DFT results

| formula | space group | system | method | remark | result | experimental value |
|---|---|---|---|---|---|---|
| AuAgBa$_2$O$_4$ | #12 | +2.25% shear strain between [100] and [001] | PBEsol | - | strain energy 0.956 meV per atom; tangential stress 0.779 GPa | - |
| In$_3$Hg$_3$As$_2$PSe$_3$ | #8 | +4.5% biaxial strain in the (010) plane | HISS+SOC | - | theoretical E$_g$ (direct) 0.238 eV; strain energy 45.78 meV per atom; average of the two in-plane principal stresses (tension taken as positive) 5.167 GPa | - |
| Rh$_2$AlAu$_3$S$_6$ | #12 | - | GW (G₀W₀@HSE06) | - | theoretical band-gap energy 2.32 eV | - |
| NbTiC$_2$ | #160 | - | PBEsol | - | atomic volume 10.7 A^3/atom | - |
| Co$_4$Ru$_2$ScZrC$_2$ | #139 | - | WC | - | magnetic moment per atom 0.09 μB per atom | - |
| CrRbF$_6$ | #148 | -1.2% biaxial strain in the (0001) plane | HSEsol | - | lowest optical-branch frequency at the BZ center (negative for an imaginary mode) -173.7 cm^-1 | - |
| CrRb$_2$F$_5$ | #123 | +3% biaxial strain in the (001) plane | HSE06 | - | strain along the (001) plane normal -0.568 % | - |
| Al$_2$V$_3$Nb$_3$ | #107 | - | HSE06 | - | density of states within about 0.4 eV of the Fermi energy 0.508 states/eV per atom; highest phonon frequency at q = 0 for the cell used in the calculation 344.0 cm^-1; mixing enthalpy with respect to P4/mmm V$_3$Al and P4/mmm Nb$_3$Al 36.38 meV per atom | - |
| AuKSe$_2$ | #127 | - | PET-OMat-S (machine-learned potential) | without LO-TO splitting | maximum zone-center phonon frequency (no LO-TO splitting) 221 cm^-1 | highest zone-centre phonon = 231 cm⁻¹ (far-infrared absorption) |
| tantalum diselenide (TaSe$_2$) | #166 | +2.25% shear strain between [1-100] and [11-20] | r2SCAN+D3(BJ) | - | lowest optical-branch frequency at the BZ center (negative for an imaginary mode) 150.1 cm^-1 | - |
| perovskite bismuth indate | #33 | +2.4% biaxial strain in the (001) plane | PBEsol | - | lowest optical-branch frequency at the BZ center (negative for an imaginary mode) 61.76 cm^-1; mean high-frequency relative permittivity 6.339; zero-frequency electronic refractive index (directional average) 2.518 | - |
| In$_4$N$_3$Sb | #160 | - | PET-OMat-S (machine-learned potential) | - | lowest optical-branch frequency at the BZ center (negative for an imaginary mode) 22.24 cm^-1 | - |
| NiAs-type CuSn | - | -1.2% biaxial strain in the (10-10) plane | LAK | - | density of states within about 0.2 eV of the Fermi energy 0.305 states/eV per atom; mean Fermi velocity ⟨v$_F$⟩ 11.86 10⁵ m/s | - |
| sodium lutetium sulfide (NaLuS$_2$) | #166 | +1.5% biaxial strain in the (0001) plane | OFR2 | - | atomic volume 21.4 A^3/atom | unstrained NaLuS2 (R-3m): volume = 21.69 Å³/atom (300 K, diffraction) |
| LiAu$_4$Ni | #123 | - | PBEsol | without LO-TO splitting | maximum zone-center phonon frequency (no LO-TO splitting) 391 cm^-1 | - |
| GdAgTe2 | P-421m | - | HSE06 | - | directionally averaged hole effective mass (harmonic mean) 0.420 mₑ; max. atomic spin moment m$_s$ 7.043 Bohr magnetons | - |